Computed values

rVV10 run on trigonal V4Te7Se (P3m1) finished: enthalpy of formation = -0.31 eV per atom
HISS run on orthorhombic ZrSi2 (Cmcm), -3% biaxial strain in the (001) plane (remark: without LO-TO splitting) finished: highest Γ-point phonon frequency = 472 cm^-1
r2SCAN run on 2H-ScCuO2 (P6_3/mmc), -2% uniaxial strain along [0001] finished: mean atomic volume = 12.6 Å³ per atom; vs expt.: unstrained ScCuO2 (P63/mmc): volume = 12.78 Å³/atom (11 K, diffraction)
HSE06@PBE run on layered LiRhO2 (R-3m) finished: calculated minimum direct band gap = 3.304 eV
PBEsol run on Ba2In2O5 (C2/m) finished: low-frequency dielectric constant = 16.5
PBEsol run on orthorhombic GaAl3N3P (Amm2) finished: mean atomic volume = 12.7 Å³ per atom
optB88-vdW run on Cs2TeF4Cl2 (I4/mmm) finished: lowest ω_opt(Γ) (< 0 if imaginary) = -67.54 cm^-1
r²SCAN+rVV10 run on 2H-MoTe2 (P63/mmc), -1% uniaxial strain along [1-100] finished: lowest ω_opt(Γ) (< 0 if imaginary) = 23.64 cm^-1, Tr(κ_L)/3 at room temperature = 18.89 W/(m K), κ_ph(300 K) perpendicular to the c axis = 27.11 W/(m K), lattice thermal conductivity κ_L along c at room temperature = 2.436 W/(m K), isotropic average of the lattice thermal conductivity tensor at room temperature in the absence of isotopic disorder = 20.22 W/(m K); vs expt.: unstrained MoTe2 (P63/mmc): thermal conductivity = 19 W/(m K) (single crystal, in the basal plane, 300 K, beam-offset TDTR), thermal conductivity = 2.5 W/(m K) (single crystal, along c, 300 K, TDTR)
r²SCAN+D3(BJ) run on trigonal Sn3S2Se4 (P-3m1), +4.5% biaxial strain in the (0001) plane finished: lowest ω_opt(Γ) (< 0 if imaginary) = 21.41 cm^-1
PBEsol run on hexagonal ZnS (P6_3mc) finished: lowest ω_opt(Γ) (< 0 if imaginary) = 19.96 cm^-1, orientationally averaged electronic relative permittivity ε_r,∞ = 6.088, zero-frequency electronic refractive index (directional average) = 2.467, optical birefringence (extraordinary minus ordinary) = 0.003; vs expt.: ZnS (phase not stated): refractive index = 2.368 (single crystal, at 589.3 nm, 300 K); ZnS (wurtzite, P63mc): size of the birefringence = 0.004 (single crystal, at 1400 nm); ZnS (zincblende, F-43m): electronic permittivity = 5.14
WC run on tetragonal SrAu2Si2 (I4/mmm) (remark: doubtful: it includes the strain energy of another functional's geometry) finished: enthalpy of formation = -0.55 eV per atom
SevenNet-l3i5 (machine-learned potential) run on hexagonal Ni3Sn, +1.6% biaxial strain in the (10-10) plane, other dimensions held finished: lowest ω_opt(Γ) (< 0 if imaginary) = 81.13 cm^-1
r²SCAN+D3(BJ) run on hexagonal GeSiC2 (P-6m2), +1% uniaxial strain along [11-20] finished: lowest ω_opt(Γ) (< 0 if imaginary) = 48.51 cm^-1
EAM (force field) run on Pd4NiAu (P4/mmm) finished: mean atomic volume = 14.6 Å³ per atom
r2SCAN run on Ni2RhAl (P4/mmm), on the lattice of Pt2RhAl (remark: without LO-TO splitting) finished: highest Γ-point phonon frequency = 197 cm^-1
PBEsol run on NaBaAs (P4/nmm) finished: C13 = 22.04 GPa, C33 = 46.45 GPa, C44 = 17.15 GPa, Poisson's ratio (Voigt–Reuss–Hill average) = 0.253, speed of sound (longitudinal, polycrystalline) = 3.622 km/s, transverse sound velocity v_t of the polycrystalline aggregate = 2.083 km/s
PET-OMat-S (machine-learned potential) run on Ir2RhNi (I-4m2) finished: enthalpy of formation = -0.02 eV per atom
TM run on Ca2Ir3As (R-3m) finished: mean atomic volume = 17.5 Å³ per atom
PBEsol on HSE06 bands with spin–orbit coupling run on tetragonal Mg2ZnN2 (I4/mmm), -3.6% biaxial strain in the (100) plane finished: directionally averaged electron mobility at room temperature = 287.6 cm² V⁻¹ s⁻¹, 300 K electron mobility averaged within the strain plane = 257.8 cm² V⁻¹ s⁻¹, μ_e at room temperature (⊥ strained plane) = 347.1 cm² V⁻¹ s⁻¹, directionally averaged hole mobility at room temperature = 53.09 cm² V⁻¹ s⁻¹, average hole mobility in the strained plane at room temperature = 78.06 cm² V⁻¹ s⁻¹, out-of-plane hole mobility at room temperature (normal to the strain plane) = 3.176 cm² V⁻¹ s⁻¹
PBEsol run on rhombohedral GaSbAs2 (R-3m) finished: lowest ω_opt(Γ) (< 0 if imaginary) = 65.16 cm^-1
HSE06+BSE run on orthorhombic CsH2I (Pmmn) finished: lowest direct exciton binding energy = 1.035 eV, excitation energy of the lowest-lying bright excitonic state = 4.457 eV, refractive index at λ = 589 nm from the Bethe–Salpeter equation = 1.871
HSE06 run on monoclinic Rb3At2IBr3Cl3 (Cm) finished: calculated electronic band gap = 2.80 eV
PBEsol run on rutile NbO2 (P42/mnm), at 2.5 GPa (remark: without LO-TO splitting) finished: highest Γ-point phonon frequency = 679 cm^-1
PBEsol run on tetragonal Na2BaSrSb2 (P-4m2) (remark: without LO-TO splitting) finished: highest Γ-point phonon frequency = 160 cm^-1
r2SCAN run on orthorhombic Cd2HgMgSe4 (Pmm2), on the lattice of Cd2HgMgS4 (remark: without LO-TO splitting) finished: highest Γ-point phonon frequency = 358 cm^-1
DD-r²SCANH+SOC run on orthorhombic Ca2Y2AgAuSe2Te4 (Amm2) finished: calculated minimum direct band gap = 1.635 eV
MVS run on Ca6HfS8 (Fm-3m) finished: average electron effective mass = 0.56 m₀
PBEsol+DMFT run on Cr2CSn (P63/mmc), on the lattice of V2CSn finished: largest screened d-shell local moment in the paramagnetic phase = 0.736 Bohr magnetons, max. instantaneous d moment = 2.086 Bohr magnetons, QP mass enhancement = 1.726
OFR2 run on CrMn2Ni (Fm-3m) (remark: doubtful) finished: enthalpy of formation = -0.02 eV per atom
MACE-MPA-0 (machine-learned potential) run on cubic Pd7Cd (Fm-3m), -1.2% uniaxial strain along [110] finished: lowest ω_opt(Γ) (< 0 if imaginary) = 85.93 cm^-1
HSE06 run on tetragonal TiGeO4 (I-4m2), -2% biaxial strain in the (001) plane finished: unit-cell edge length a = 3.618 Å, lattice constant c = 9.849 Å, calculated density = 4.752 g/cc, mean distance to the closest neighbouring atom = 1.876 Å, minimum first-shell distance around Ge = 1.861 Å, longest Ge–X distance (X = first-shell neighbor) = 1.910 Å
r²SCAN+D3(BJ)-ATM run on Ca5Se4Te (I4/m) finished: low-frequency dielectric constant = 11.3